Crystal  Space group  System  Method  Result  experimental value
ordered GaTe0.5S0.5  Fmmm, No. 69  -  r²SCAN  lattice constant a 6.452 Å; lattice constant b 11.08 Å; lattice constant c 11.42 Å; density 4.864 g/cm³; mean distance to the nearest neighbour 2.616 Å  -
orthorhombic NiGe  -  -  GGA-PBEsol  lattice constant a 5.316 Å; lattice constant b 3.438 Å; lattice constant c 5.731 Å; density 8.329 g/cm³; mean distance to the nearest neighbour 2.322 Å  a = 5.4, b = 3.45, c = 5.85 Å (powder, X-ray diffraction, on the paper's own axes)
ordered Ga0.5Al0.5P  P-4m2, No. 115  -  GGA-PBEsol  lattice constant a 3.859 Å; lattice constant c 5.453 Å; density 3.244 g/cm³; mean distance to the nearest neighbour 2.362 Å  -
SrTlVF6  P-31c, No. 163  -  PBE+U  lattice constant a 6.156 Å; lattice constant c 9.675 Å  -
SiC  R3m, No. 160  -  GGA-PBEsol  lattice constant a 2.861 Å; lattice constant c 35.52 Å; density 3.174 g/cm³; mean distance to the nearest neighbour 1.813 Å; shortest distance from C to its first shell of neighbours 1.536 Å; longest distance from C to its first shell of neighbours 1.894 Å  SiC (α, P63mc): density = 3.17 g/cm³ (ceramic, sintered with B and Al additions, about 99% dense)
ZnB4Sn  Pmmm, No. 47  -  GGA-PBEsol  lattice constant a 3.092 Å; lattice constant b 3.769 Å; lattice constant c 5.364 Å; density 6.039 g/cm³; mean distance to the nearest neighbour 2.036 Å; shortest distance from Sn to its first shell of neighbours 2.608 Å  -
HfSnP2I2  Pm  -3% biaxial strain in the (100) plane  PBE+D3(BJ)  lattice constant a 6.260 Å; lattice constant b 3.758 Å; lattice constant c 6.814 Å; density 6.354 g/cm³; mean distance to the nearest neighbour 2.661 Å; shortest distance from P to its first shell of neighbours 2.529 Å  -
W2CuAl5  P4/mmm, No. 123  biaxial ε∥ = -1.6%, (110) plane  GGA-PBE  lattice constant a 3.762 Å; lattice constant c 8.118 Å; density 8.182 g/cm³; mean distance to the nearest neighbour 2.632 Å; shortest distance from W to its first shell of neighbours 2.632 Å; longest distance from W to its first shell of neighbours 2.829 Å  -
Cs4MnCo3F12  C2/m, No. 12  -  PBE+U  lattice constant a 10.88 Å; lattice constant b 6.268 Å; lattice constant c 10.78 Å; β of the conventional cell 109.8 °  -
ordered Fe3Ge0.5Si0.5  P4/mmm, No. 123  biaxial ε∥ = +2%, (001) plane  GGA-PBE  lattice constant a 3.690 Å; lattice constant c 6.986 Å; density 7.608 g/cm³; mean distance to the nearest neighbour 2.527 Å; shortest distance from Fe to its first shell of neighbours 2.513 Å; longest distance from Fe to its first shell of neighbours 2.609 Å  -
alpha-MnTe  P63/mmc, No. 194  under uniaxial strain of -1% in the [1-100] direction  GGA-PBE  lattice constant a 4.059 Å; lattice constant c 6.426 Å; density 6.571 g/cm³; mean distance to the nearest neighbour 2.838 Å; shortest distance from Te to its first shell of neighbours 2.838 Å; longest distance from Te to its first shell of neighbours 2.852 Å  unstrained MnTe (P63/mmc): a = 4.116, c = 6.661 Å (polycrystal, 4 K, neutron powder diffraction); unstrained MnTe (hexagonal, P63/mmc): density = 6 g/cm³ (298 K)
Gd3CoNi  C2/m  -  PBE+U  lattice constant a 13.35 Å; lattice constant b 3.794 Å; lattice constant c 9.656 Å; β of the conventional cell 108.5 °  a = 13.4, b = 3.81, c = 9.537 Å (powder X-ray diffraction, on the paper's own axes)
hexagonal GaN  -  -  GGA-PBEsol  lattice constant a 3.183 Å; lattice constant c 5.186 Å; density 6.109 g/cm³; mean distance to the nearest neighbour 1.946 Å  a = 3.189, c = 5.186 Å (300 K), density = 6.1 g/cm³ (wurtzite, 300 K)
Bi2Te2S  R3m, No. 160  -  PBE+D3(BJ)  lattice constant a 4.265 Å; lattice constant c 29.11 Å; density 7.663 g/cm³; mean distance to the nearest neighbour 2.970 Å  Bi2Te2S (tetradymite, R-3m): density = 7.5 g/cm³ (natural mineral)
NaLiFeF4  Imma, No. 74  -  PBE+U  lattice constant a 6.370 Å; lattice constant b 6.512 Å; lattice constant c 8.737 Å  -
NbMnCoAl  F-43m  -  GGA-PBE  lattice constant a 5.942 Å; density 7.402 g/cm³; mean distance to the nearest neighbour 2.573 Å  -
LiVF4  P21/c  -  PBE+U  lattice constant a 5.610 Å; lattice constant b 4.759 Å; lattice constant c 5.687 Å; β of the conventional cell 113.8 °  -
Ta2Ir3Cu3  P-4m2, No. 115  at p = 15 GPa  GGA-PBEsol  lattice constant a 3.709 Å; lattice constant c 7.691 Å; density 17.72 g/cm³; mean distance to the nearest neighbour 2.616 Å; mean distance from the Ta site to its 12 nearest neighbours 2.655 Å  -
Fe2NiB3  Cmcm, No. 63  biaxial ε∥ = -1.5%, (001) plane  GGA-PBE  lattice constant a 2.823 Å; lattice constant b 7.201 Å; lattice constant c 9.237 Å; density 7.176 g/cm³; mean distance to the nearest neighbour 1.953 Å; shortest distance from B to its first shell of neighbours 1.813 Å  -
MnFe2Ga  I4/mmm, No. 139  biaxial ε∥ = +0.75%, (001) plane  GGA-PBEsol  lattice constant a 3.968 Å; lattice constant c 5.648 Å; density 8.829 g/cm³; mean distance to the nearest neighbour 2.435 Å; shortest distance from Fe to its first shell of neighbours 2.435 Å; longest distance from Fe to its first shell of neighbours 2.435 Å  -
Fe2VO3F3  Pmn21  -  PBE+U  lattice constant a 9.363 Å; lattice constant b 4.768 Å; lattice constant c 4.768 Å  -
Ba2PbSnO6  P4/mmm, No. 123  biaxial ε∥ = -1%, (001) plane  r²SCAN  lattice constant a 4.173 Å; lattice constant c 8.494 Å; density 7.821 g/cm³; mean distance to the nearest neighbour 2.246 Å; shortest distance from Pb to its first shell of neighbours 2.086 Å; longest distance from Pb to its first shell of neighbours 2.198 Å  -
Sn2PtS4Se2  P3m1, No. 156  at p = 1 GPa  PBE+D3(BJ)  lattice constant a 3.690 Å; lattice constant c 16.06 Å; density 6.300 g/cm³; mean distance to the nearest neighbour 2.552 Å; shortest distance from Sn to its first shell of neighbours 2.578 Å; longest distance from Sn to its first shell of neighbours 2.676 Å  -
ordered Sn0.5Si0.5O2  I41md, No. 109  -  r²SCAN  lattice constant a 6.371 Å; lattice constant c 5.900 Å; density 5.846 g/cm³; mean distance to the nearest neighbour 1.808 Å; shortest distance from Sn to its first shell of neighbours 2.004 Å; longest distance from Sn to its first shell of neighbours 2.049 Å  -